With r²SCAN, we obtain for Be5ZnO6 (space group P31m) a density of 3.786 g/cm³, a mean NN distance of 1.664 Å, a lattice parameter along the a axis of 4.824 Å, a cell parameter along the c axis of 4.493 Å, an average distance between Be and its 4 nearest neighbours of 1.659 Å and an average distance between Zn and its 4 nearest neighbours of 1.940 Å.

Calculations on quaternary Heusler SnNiCoMn (space group F-43m, cubic) with r²SCAN yield a density of 8.791 g/cm³, a mean NN distance of 2.614 Å, a lattice parameter along the a axis of 6.038 Å and a mean bond length between the Sn site and its 8 nearest neighbours of 2.614 Å.

Calculations on BiLuYO2 (space group I4mm, tetragonal) with r²SCAN yield a density of 8.560 g/cm³, a mean NN distance of 2.456 Å, a lattice parameter along the a axis of 3.829 Å, a cell parameter along the c axis of 13.36 Å and a mean bond length between the Bi site and its 22 nearest neighbours of 3.780 Å.

Calculations on PtCu2 (space group Fd-3m, cubic) with r²SCAN yield a density of 14.15 g/cm³, a mean NN distance of 2.510 Å, a lattice parameter along the a axis of 6.712 Å and a mean bond length between the Pt site and its 16 nearest neighbours of 2.814 Å.

Calculations on LuPdCuSn (space group F-43m) with r²SCAN yield a density of 10.76 g/cm³, a mean NN distance of 2.854 Å, a lattice parameter along the a axis of 6.591 Å and a mean bond length between the Lu site and its 8 nearest neighbours of 2.854 Å.

Calculations on TaRh (space group P4/nmm) with r²SCAN yield a density of 14.66 g/cm³, a mean NN distance of 2.620 Å, a lattice parameter along the a axis of 3.266 Å, a cell parameter along the c axis of 6.029 Å and a mean bond length between the Rh site and its 14 nearest neighbours of 2.936 Å.

With r²SCAN, we obtain for Zr3C2As (space group P63/mmc) a density of 6.737 g/cm³, a mean NN distance of 2.406 Å, a lattice parameter along the a axis of 3.437 Å, a cell parameter along the c axis of 17.95 Å and an average distance from the Zr site to its first coordination shell of 2.368 Å.

Calculations on SnGeSb2S5 (space group R3m, rhombohedral) with rVV10 yield a density of 4.375 g/cm³, a mean NN distance of 2.694 Å, a lattice parameter along the a axis of 3.953 Å, a cell parameter along the c axis of 50.06 Å and an average distance from the S site to its first coordination shell of 2.816 Å.

With r²SCAN, we obtain for MgCa2NP (space group P4/mmm, tetragonal) a density of 2.654 g/cm³, a mean NN distance of 2.407 Å, a lattice parameter along the a axis of 4.764 Å, a cell parameter along the c axis of 4.119 Å and a mean bond length between the P site and its 12 nearest neighbours of 3.222 Å.

Calculations on CdPtNbLi (space group F-43m, cubic) with r²SCAN yield a density of 10.57 g/cm³, a mean NN distance of 2.749 Å, a lattice parameter along the a axis of 6.349 Å and a mean bond length between the Cd site and its 8 nearest neighbours of 2.749 Å.

Calculations on AuCsICl (space group Cm, monoclinic) with PBEsol yield a density of 3.738 g/cm³, a mean NN distance of 2.631 Å, a lattice parameter along the a axis of 10.13 Å, a lattice parameter b of 5.865 Å, a cell parameter along the c axis of 8.115 Å and a ∠(a, c) of the conventional cell of 114.9 deg.

Calculations on rhombohedral boron monosulfide with r²SCAN+rVV10 yield a density of 2.604 g/cm³, a mean NN distance of 1.823 Å, a lattice parameter along the a axis of 3.048 Å, a cell parameter along the c axis of 20.38 Å and a shortest B–X distance (X any atom) of 1.698 Å. Experiment gives it a = 3.059, c = 20.371 Å (rhombohedral r-BS, hexagonal setting, powder X-ray diffraction).

Calculations on L12 GaNi3 with r²SCAN yield a density of 9.208 g/cm³, a mean NN distance of 2.503 Å, a lattice parameter along the a axis of 3.539 Å and a mean bond length between the Ga site and its 12 nearest neighbours of 2.503 Å. Measurements on GaNi3 (Pm-3m) find a = 3.576 Å.

With PBEsol, we obtain for CdS (space group P3121) (remark: doubtful: the cell may not be fully relaxed) a density of 5.460 g/cm³, a mean NN distance of 2.544 Å, a lattice parameter along the a axis of 4.017 Å and a mean bond length between the S site and its 4 nearest neighbours of 2.551 Å. In experiments on CdS (greenockite, P63mc), the density is 4.9 g/cm³ (298 K).

With r²SCAN, we obtain for InBPSb (space group Pmm2, orthorhombic) a density of 5.367 g/cm³, a mean NN distance of 2.330 Å, a lattice parameter along the a axis of 3.255 Å, a lattice parameter b of 3.514 Å, a cell parameter along the c axis of 15.06 Å and a mean bond length between the B site and its 4 nearest neighbours of 2.063 Å.

Calculations on K4H4TeS3 (space group P1, triclinic) with PBEsol yield a density of 2.376 g/cm³, a mean NN distance of 1.929 Å, a lattice parameter along the a axis of 5.339 Å, a lattice parameter b of 7.393 Å, a cell parameter along the c axis of 7.558 Å and a nearest-neighbor distance averaged over Te atoms of 2.491 Å.

Calculations on Sc2NS (space group R-3m) with r²SCAN yield a density of 3.942 g/cm³, a mean NN distance of 2.359 Å and an average distance between S and its 6 nearest neighbours of 2.600 Å.

Calculations on ordered Ge0.1Sn0.9 (space group R3m, rhombohedral) with r²SCAN yield a density of 5.559 g/cm³, a mean NN distance of 2.784 Å, a lattice parameter along the a axis of 4.588 Å, a cell parameter along the c axis of 56.10 Å and a mean bond length between the Sn site and its 4 nearest neighbours of 2.817 Å.

With r²SCAN, we obtain for PdB2O4 (space group C2/c) a density of 5.186 g/cm³, a mean NN distance of 1.531 Å, a lattice parameter along the a axis of 9.455 Å, a lattice parameter b of 6.080 Å, a cell parameter along the c axis of 4.389 Å and a ∠(a, c) of the conventional cell of 102.9 deg. In the lab, PdB2O4 (CuB2O4 type, I-42d) shows a density of 4.92 g/cm³ (single crystal, calculated from lattice parameters, X-ray).

With r²SCAN, we obtain for Hg2MgS3 (space group Immm, orthorhombic) a density of 7.165 g/cm³, a mean NN distance of 2.661 Å, a lattice parameter along the a axis of 3.867 Å, a lattice parameter b of 5.334 Å, a cell parameter along the c axis of 11.72 Å and a mean bond length between the Hg site and its 6 nearest neighbours of 2.756 Å.

With r²SCAN, we obtain for Ga2Al2P3Sb (space group Amm2) a density of 3.775 g/cm³, a mean NN distance of 2.404 Å, a lattice parameter along the a axis of 3.986 Å, a lattice parameter b of 7.986 Å, a cell parameter along the c axis of 11.28 Å and a mean bond length between the P site and its 4 nearest neighbours of 2.406 Å.

Calculations on MnGaF6 (space group R-3) with r²SCAN yield a density of 4.092 g/cm³, a mean NN distance of 1.894 Å, a lattice parameter along the a axis of 5.033 Å, a cell parameter along the c axis of 13.24 Å and a mean bond length between the Mn site and its 6 nearest neighbours of 1.925 Å.

Calculations on Bi2Ti4Sb5As (space group Amm2, orthorhombic) with r²SCAN yield a density of 8.229 g/cm³, a mean NN distance of 2.871 Å, a lattice parameter along the a axis of 5.841 Å, a lattice parameter b of 9.479 Å, a cell parameter along the c axis of 9.426 Å and an average distance between Sb and its 5 nearest neighbours of 2.922 Å.

With PBEsol, we obtain for SnAu2Cu3 (space group C2/m, monoclinic) a density of 12.80 g/cm³, a mean NN distance of 2.607 Å, a lattice parameter along the a axis of 8.967 Å, a lattice parameter b of 3.405 Å, a cell parameter along the c axis of 6.364 Å and a ∠(a, c) of the conventional cell of 110.1 deg.